At the r²SCAN level, GaSnIrS$_{2}$ [Cm, No. 8] shows a shear modulus of elasticity of 55.9 GPa, a Young's modulus (Y) of 142 GPa, a transverse contraction ratio of 0.27, a mass per unit volume of 7.41 g/cc, an incompressibility K of 102 GPa and a universal anisotropic index of 0.89. According to r²SCAN, La$_{6}$CrSn$_{2}$S$_{14}$ [P1, No. 1] has a shear modulus of elasticity of 27.7 GPa, a Young's modulus (Y) of 71.7 GPa, a transverse contraction ratio of 0.29, a mass per unit volume of 4.64 g/cc, an incompressibility K of 57.7 GPa and a universal anisotropic index of 0.70. At the r²SCAN level, Ba$_{4}$In$_{3}$Ge [Pmm2, No. 25] shows a shear modulus of elasticity of 14.4 GPa, a Young's modulus (Y) of 36.3 GPa, a transverse contraction ratio of 0.26, a mass per unit volume of 5.06 g/cc, an incompressibility K of 25.2 GPa and a universal anisotropic index of 0.42. Experiment gives CuAlS2 (I-42d) a bulk modulus of 99 GPa (300 K, X-ray diffraction under pressure). Experiment gives CuAlS2 (chalcopyrite, I-42d) a density of 3.47 g/cm³. According to r²SCAN, CuAu-ordered CuAlS$_{2}$ has a shear modulus of elasticity of 37.6 GPa, a Young's modulus (Y) of 99.0 GPa, a transverse contraction ratio of 0.32, a mass per unit volume of 3.50 g/cc, an incompressibility K of 89.6 GPa and a universal anisotropic index of 0.84. According to r²SCAN, Ti$_{3}$WMo$_{2}$B$_{4}$ [Amm2, No. 38] has a shear modulus of elasticity of 198 GPa, a Young's modulus (Y) of 474 GPa, a transverse contraction ratio of 0.20, a mass per unit volume of 8.27 g/cc, an incompressibility K of 259 GPa and a universal anisotropic index of 0.04. According to r²SCAN, CaY4S6 [Cmcm] has a shear modulus of elasticity of 38.5 GPa, a Young's modulus (Y) of 98.5 GPa, a transverse contraction ratio of 0.28, a mass per unit volume of 3.89 g/cc, an incompressibility K of 73.9 GPa and a universal anisotropic index of 0.52. At the r²SCAN level, Mo2Ru6B [Fm-3m] shows a shear modulus of elasticity of 162 GPa, a Young's modulus (Y) of 413 GPa, a transverse contraction ratio of 0.27, a mass per unit volume of 11.2 g/cc, an incompressibility K of 304 GPa and a universal anisotropic index of 0.05. At the r²SCAN level, CeTi$_{2}$O$_{6}$ [C2/c, No. 15] shows a shear modulus of elasticity of 59.8 GPa, a Young's modulus (Y) of 158 GPa, a transverse contraction ratio of 0.32, a mass per unit volume of 5.20 g/cc, an incompressibility K of 138 GPa and a universal anisotropic index of 0.92. According to r²SCAN, KNaPrNbO$_{5}$ [P4/nmm, No. 129] has a shear modulus of elasticity of 39.4 GPa, a Young's modulus (Y) of 102 GPa, a transverse contraction ratio of 0.29, a mass per unit volume of 4.55 g/cc, an incompressibility K of 79.8 GPa and a universal anisotropic index of 0.69. According to r²SCAN+rVV10, AgC$_{2}$O$_{2}$ [P2$_{1}$/c, No. 14] has a shear modulus of elasticity of 11.7 GPa, a Young's modulus (Y) of 32.3 GPa, a transverse contraction ratio of 0.37, a mass per unit volume of 4.61 g/cc, an incompressibility K of 41.3 GPa and a universal anisotropic index of 1.1. At the r²SCAN level, Sc$_{3}$Cu$_{4}$Ge$_{2}$ [P$\bar{6}$2m, No. 189] shows a shear modulus of elasticity of 63.7 GPa, a Young's modulus (Y) of 161 GPa, a transverse contraction ratio of 0.27, a mass per unit volume of 6.23 g/cc, an incompressibility K of 114 GPa and a universal anisotropic index of 0.23. At the r²SCAN level, Eu3AuO6 [P-1] shows a shear modulus of elasticity of 55.4 GPa, a Young's modulus (Y) of 145 GPa, a transverse contraction ratio of 0.31, a mass per unit volume of 8.72 g/cc, an incompressibility K of 123 GPa and a universal anisotropic index of 0.93.